Q: What does r²SCAN give for the (11-21) surface of HfNiGa (space group P-62m)?
A: The E_ads(F) from r2SCAN is -2.226 eV.

Task: estimate the r²SCAN result for the (01-1) surface of La27RuIr17 (space group P1).
Answer: surface energy σ 0.77 J m⁻²

Q: What does r2SCAN+rVV10 give for the (10-11) surface of niobium(II) sulfide (NbS) (space group P-6m2)?
A: The surface energy σ is 1.41 J m⁻².

Task: estimate the HSE result for Hf2(CN2)N2 (space group P-3m1).
Answer: net magnetization 0.00 μB/atom

Q: What does G0W0 with spin-orbit coupling give for Cd2Sn2As3P (space group C2)?
A: The theoretical band-gap energy is 0.35 eV.

Task: estimate the RPBE result for Zr3Si (space group P42/n) (compare: mixture).
Answer: RPBE equilibrium volume 21.06 Å³/atom and energy of formation E_f at the RPBE level -0.563 eV/atom
Experimentally, it has a formation enthalpy of -52 kcal/mol, or -0.564 eV/atom (single crystal, 298.15 K).

Q: What does r2SCAN+rVV10 give for Rb2LiDyBr6 (space group Fm-3m)?
A: The bulk modulus B0 is 23 GPa.

Task: estimate the r²SCAN result for CaYO(BO3) (space group Pnma).
Answer: V/N 12.8 Å³/atom

Q: What does r2SCAN+U give for Ca2MnF6 (space group P42/mnm)?
A: The theoretical minimum direct band gap is 4.43 eV.

Task: estimate the HSE result for CuIn5Te8 (space group C2).
Answer: E_form -0.44 eV/atom

Q: What does r²SCAN give for the (11-22) surface of Sc5Pd3 (space group P63/mcm)?
A: The work function is 3.40 eV.

Task: estimate the r2SCAN+D4 result for terbium monobromide (TbBr) (space group R-3m) (remark: 4f moments left out).
Answer: net magnetization 0.00 μB/atom

Task: estimate the r²SCAN result for PdIrO4 (space group P2/m).
Answer: bulk modulus B0 202 GPa

Q: What does r2SCAN+U give for the (120) surface of tetravanadium heptoxide (V4O7) (space group P-1)?
A: The energy of adsorption of H2O at a metal or metalloid ion site is -1.59 eV, the energy of adsorption of CO at a metal or metalloid ion site is -1.01 eV and the E_ads(CO) − E_ads(H2O) on a metal or metalloid ion is 0.57 eV.

Q: What does r2SCAN+rVV10 give for Ga2BiSb (space group I-42d)?
A: The V/N is 29.9 Å³/atom.

Q: What does r2SCAN+U give for Magnéli phase Ti8O15?
A: The bulk modulus B0 is 198 GPa.

Task: estimate the HSE result for barium orthothiosilicate (Ba2SiS4) (space group Pnma).
Answer: theoretical minimum direct band gap 4.10 eV and theoretical Eg^SOC 4.10 eV

Q: What does r²SCAN give for MnAl2Si (space group P21/c)?
A: The V/N is 14.8 Å³/atom.

Task: estimate the r²SCAN result for K2Y2B2TeO10 (space group P21/c).
Answer: net magnetization 0.00 μB/atom

Q: What does HSE give for AgMg2GaS4 (space group Pmn21)?
A: The theoretical minimum direct band gap is 3.42 eV and the crystallographic density Dx is 3.30 g/cm^3.

Task: estimate the r²SCAN result for Ti3VO (space group Pm-3m) (spin polarisation off).
Answer: V/N 13.7 Å³/atom

Q: What does HSE give for potassium pentafluorotellurate(IV) (KTeF5) (space group Pbcm)?
A: The theoretical minimum direct band gap is 7.02 eV and the theoretical Eg^SOC is 6.80 eV.

Task: estimate the evGW0 from r2SCAN result for silver metasilicate (Ag2SiO3) (space group P212121).
Answer: minimum direct band gap (evGW0) 2.63 eV

Q: What does r2SCAN+U give for Fe(SeO3)F (space group P21/c)?
A: The V/N is 12.9 Å³/atom.
In the lab, it shows a volume of 12.81 Å³/atom (293 K, diffraction).

Q: What does r²SCAN give for the (13-41) surface of Ga3O3(AsO4) (space group R3m)?
A: The surface energy σ is 1.44 J m⁻².

Task: estimate the r2SCAN+rVV10 result for strontium selenate (SrSeO4) (space group P21/c).
Answer: E_form -1.91 eV/atom
Measurements on it find a formation enthalpy of -1143 kJ/mol, or -1.974 eV/atom (298 K).

Q: What does r²SCAN give for the (103) surface of dizirconium silicide (Zr2Si) (space group I4/mcm)?
A: The surface energy σ is 2.25 J m⁻².

Q: What does GGA-PBEsol give for Na2NiH4 (space group I4/mmm)?
A: The bulk modulus B0 is 39 GPa.

Q: What does HSE give for YMoN2 (space group P-1)?
A: The theoretical band-gap energy is 0.79 eV.

Q: What does optB86b-vdW give for SbSiTe3 (space group R-3)?
A: The net magnetization is 0.00 μB/atom.

Q: What does RPBE give for the (100) surface of Ti3InN (space group Pm-3m)?
A: The RPBE-calculated hydrogen adsorption energy ΔE_H* is -0.50 eV, the RPBE Ead(OH) is -1.485 eV and the difference in adsorption energy (H minus OH) calculated with the RPBE functional is 0.98 eV.

Task: estimate the PET-MAD, by classical dynamics at 300 K result for Ru2B3 (space group P63/mmc) (temperature: 1600).
Answer: linear expansion coefficient α at 300 K from uMLIP molecular dynamics 6.4 ppm/°C